First-principles data

PBEsol gives ZnSiN2 (zinc silicon nitride) in P3m1, no. 156 (+1% (10-10) biaxial strain) a ν (Hill average) of 0.267, a polycrystalline P-wave velocity of 7.899 km/s, an isotropic aggregate VS of 4.451 km/s and a θD from elastic constants of 671.9 K. PBE predicts that Sc2InN3 in P-3m1, no. 164 has an average volume per atom of 12.1 Å³ per atom. PBEsol predicts that GaBr3 (gallium tribromide) in R-3c, no. 167 has an average volume per atom of 25.5 Å³ per atom. As measured, GaBr3 (P21/c) has a volume of 32.76 Å³/atom (diffraction). MACE-MPA-0 (machine-learned potential) predicts that rock-salt SrSe in Fm-3m (-1.6% uniaxial strain along [110]) has an average volume per atom of 31.0 Å³ per atom. Experimentally, unstrained SrSe (Fm-3m) has a volume of 30.23 Å³/atom (diffraction). rSCAN gives LiPt in P-6m2 (remark: doubtful) an electronic DOS in a window of about ±0.2 eV centered on the Fermi energy of 0.284 states/eV per atom. PBEsol predicts that CaF2-type platinum dialuminide ((110) biaxial strain, ε∥ = +4.5%, ε⊥ = 0) has a room-temperature resistivity of 8.3 micro-ohm cm. HSE06 gives KNa2CuO2 in I4mm, no. 107 a computed VBM–CBM gap of 3.14 eV. PBEsol predicts that Al4P3As in P-4m2, no. 115 has an effective mass of electrons of 0.30 m₀.